Simulation summary

TiFeSi in P6$_3$/mmc, #194 was studied in r²SCAN, where its density of states within about 0.2 eV of the Fermi energy equals 0.772 states/eV per atom.
wolframite-type ScTaO$_4$ ([010] axis strained by +2.4%, remaining dimensions unchanged) was studied in PBEsol, where its strain energy equals 4.770 meV/atom and its σ (uniaxial, tension positive) equals 5.900 GPa.
Within HSE06, MgLi3 in Pm-3m (on the lattice of MgGa3) (remark: doubtful) is found to have a mean magnitude of the group velocity on the Fermi surface of 9.908 10⁵ m/s.
Within OFR2, Ir$_2$PtAl$_3$ in Cmmm, #65 (remark: doubtful: it includes the strain energy of another functional's geometry) is found to have a ΔE$_f$ of -0.94 eV/atom.
Within PET-OMat-S (machine-learned potential), V$_5$W$_4$ in P-3m1, #164 is found to have a single-crystal elastic constant C44 of 63.05 GPa, a ν$_{VRH}$ of 0.391, a polycrystalline longitudinal sound velocity of 4.868 km/s, an aggregate shear-wave velocity V$_S$ of 2.062 km/s and a Debye temperature derived from elastic moduli of 284.2 K.
NaCl-type InAs was studied in MS0, where its average volume per atom equals 22.8 A^3/atom. In the lab, InAs (F-43m) shows a volume of 27.79 Å³/atom (diffraction).
SrAl$_2$SnO$_6$ in P-3m1, #164 was studied in LDA, where its harmonic average of the effective mass of holes over crystal directions equals 2.776 m₀.
MnMo$_7$ in P4/mmm, #123 (+1.6% (100) biaxial strain) was studied in r²SCAN, where its density of states within about 0.2 eV of the Fermi energy equals 0.658 states/eV per atom, its spin polarization near E$_F$ equals 22.48 % and its largest local magnetic moment (spin contribution) equals 3.007 μB.
Sc2SbSe in R-3m was studied in BEEF-vdW, where its calculated band gap equals 0.00 eV.
TaAlRu in Pmma, #51 was studied in HSE06, where its density of states within about 0.4 eV of the Fermi energy equals 0.460 states/eV per atom.
Fe$_4$B$_3$ in C2/c, #15 ([001]–[010] shear strain: +1.5%) was studied in LDA, where its density of states within about 0.4 eV of the Fermi energy equals 0.636 states/eV per atom, its spin polarization near E$_F$ equals -32.98 % and its largest local magnetic moment (spin contribution) equals 1.869 μB.
Co$_3$Sn$_2$Pd$_2$Ni in P-4m2, #115 was studied in MACE-MPA-0 (machine-learned potential) (remark: doubtful: it relaxed to a cell whose proportions differ from the given one's by over 8%; without LO-TO splitting), where its highest-frequency Γ mode without LO–TO splitting equals 193 cm^-1.
Within r²SCAN, SnPt$_3$Te$_8$ in P2/m, #10 (-4.5% (010) biaxial strain) is found to have a longest Sn–neighbour distance in the first coordination sphere of 2.937 Å and a strain along the (010) plane normal of 2.485 %.
BaAl$_2$TiO$_6$ in P4/mmm, #123 was studied in r²SCAN, where its crystallographic density D$_x$ equals 5.420 g/cm3, its nearest-neighbor distance averaged over all atoms equals 1.981 Å, its lattice parameter along the a axis equals 3.727 Å, its unit-cell edge length c equals 7.392 Å and its avg. NN distance at the Ti site (12 neighbors) equals 2.495 Å.
Within MS-PBEl, La3TiSb5 in P63/mcm (-3% uniaxial strain along [11-20]) (remark: doubtful) is found to have a density of states within about 0.4 eV of the Fermi energy of 0.401 states/eV per atom.
Pt$_4$Rh in I4/m, #87 was studied in optPBE-vdW, where its calculated band gap equals 0.00 eV.
Within PBEsol+SOC, CrTe$_3$Se$_8$ in P-3m1, #164 is found to have a total magnetic moment per atom of 0.17 μB/atom.
YHfGe in I4/mmm, #139 was studied in r²SCAN, where its density of states within about 0.2 eV of the Fermi energy equals 1.213 states/eV per atom.
Ba$_2$PtNiZn$_6$ in Fm-3m, #225 was studied in PBEsol+DMFT, where its maximum long-time d-shell magnetic moment in the paramagnetic phase equals 0.028 μB, its maximum instantaneous local moment of a d shell equals 0.858 μB and its quasiparticle mass enhancement 1/Z equals 1.018.
YAl$_6$BN$_8$ in P3m1, #156 was studied in SCAN, where its conduction-band effective mass equals 1.59 m₀.
LiSr$_2$AgP$_2$ in P-6m2, #187 was studied in AM05, where its lowest zone-centre optic mode frequency (negative when imaginary) equals 94.11 cm^-1.
Within HSE06, Cd$_2$Sn$_2$HgTe$_5$ in P-1, #2 (44% unlike-species pairs, P-1 ordering) is found to have a density of states within about 0.4 eV of the Fermi energy of 0.202 states/eV per atom.
Ge2MgS2Te in P-3m1 was studied in PBEsol, where its calculated band gap equals 0.58 eV.
UIrGe$_2$ in Immm, #71 was studied in PBEsol, where its total magnetic moment per atom equals 0.46 μB/atom.
Ga$_2$Al$_4$AsSb$_5$ in P3m1, #156 was studied in HSE06, where its conduction-band effective mass equals 0.11 m₀.
Within MACE-MPA-0 (machine-learned potential), WNi7 in I4/mmm is found to have an average volume per atom of 11.5 A^3/atom.
RhB$_2$ in Pmmn, #59 was studied in PBEsol+DMFT, where its calculated band gap equals 0.00 eV.
Within HSE06, Cs$_2$LiRhF$_6$ in Fm-3m, #225 is found to have a strong-absorption edge at α = 10 × 10⁴ cm⁻¹ of 7.146 eV, an optical reflectivity at a wavelength of 589 nm of 5.215 %, a real part of the complex refractive index at 589 nm of 1.592, an imaginary refractive index (589 nm) of 0.000, a real part of the complex refractive index at 193 nm of 1.830 and an imaginary refractive index (193 nm) of 0.000.
Within r²SCAN, CaBi$_2$TiO$_6$ in R3, #146 (at 8 gigapascals) (remark: doubtful) is found to have a harmonic average of the effective mass of holes over crystal directions of 1.831 m₀.
Sc$_2$Zn$_2$O$_5$ in P-3m1, #164 was studied in evGW0@r²SCAN, where its calculated E$_g$^dir equals 4.663 eV.
Within PBEsol, Ti$_3$MoPb$_2$ in Cmmm, #65 is found to have a K$_0$ of 127 GPa.
TiTa$_2$Mo in P4/mmm, #123 was studied in r²SCAN, where its average volume per atom equals 17.2 A^3/atom.